crystal	case	experiment	theory	calculated widest band gap in the vicinity of the Fermi level [eV]	calculated HOMO-LUMO energy gap ΔEHL [eV]	total magnetization of the cell [Bohr magnetons]	maximum atom-resolved spin moment [Bohr magnetons]
perovskite YTiO3	substitutional chlorine impurity at the oxygen site (Cl_O) (5-fold site), sublattice concentration 1/24	undoped YTiO3 (Pnma): band gap = 0.6 eV (single crystal, 4 K, absorption onset)	HSE	0.589	0.589	9	1.280